Simulation summary

At the DFT-HSE06 level, Co<sub>2</sub>CuIn (#123) shows a calculated band gap of 0.00 eV.
According to PBEsol+SOC, Co<sub>2</sub>PtTi (#123) ((001) in-plane biaxial strain of -1.5%) has a calculated band gap of 0.00 eV.
According to evGW0@r²SCAN, Al<sub>4</sub>CO<sub>2</sub>S<sub>2</sub> (#36) has a calculated band gap of 3.48 eV.
According to DFT-r2SCAN, Sc3Pd2Zn3Si (P-62m) has a calculated band gap of 0.00 eV.
At the optB88-vdW level, ordered CdSe<sub>0.8</sub>Te<sub>0.2</sub> (#87) shows a calculated band gap of 0.00 eV. In the lab, CdSe0.8Te0.2 (alloy, P63mc) shows a band gap of 1.56 eV (film, optical absorption).
According to DFT-HSE06, LaZnInGa2 (Imm2) (on the lattice of LaAuInGa2) has a calculated band gap of 0.00 eV.
According to HSE06+D3(BJ), N<sub>2</sub>S<sub>2</sub>Sb (#12) has a calculated band gap of 0.00 eV.
According to DFT-r2SCAN, AuAlSeTe (I212121) has a calculated band gap of 0.72 eV.
At the DFT-HSE06 level, SiZn<sub>2</sub> (#225) shows a calculated band gap of 0.00 eV.
At the r²SCAN+SOC level, Ag<sub>4</sub>As<sub>2</sub>Sr (#166) shows a calculated band gap of 0.00 eV.
At the DFT-HSE06 level, Ni<sub>2</sub>Si<sub>2</sub>Zr (#69) shows a calculated band gap of 0.00 eV.
At the DFT (LDA) level, Au<sub>2</sub>ScSi<sub>2</sub> (#139) shows a calculated band gap of 0.00 eV.
According to optPBE-vdW, Al<sub>4</sub>AsTe<sub>3</sub> (#139) has a calculated band gap of 0.00 eV.
According to DFT-r2SCAN, AsIrTe (#31) has a calculated band gap of 0.20 eV.
At the rev-vdW-DF2 level, PtCoO2 (R-3m) (+4.5% shear strain between [1-100] and [11-20]) shows a calculated band gap of 0.00 eV. In experiments on unstrained PtCoO2 (delafossite 3R, R-3m), the band gap is 0 eV (metallic, no gap).
At the DFT-PBEsol level, YAlF6 (Fm-3m) (on the lattice of YGaF6) shows a calculated band gap of 7.21 eV.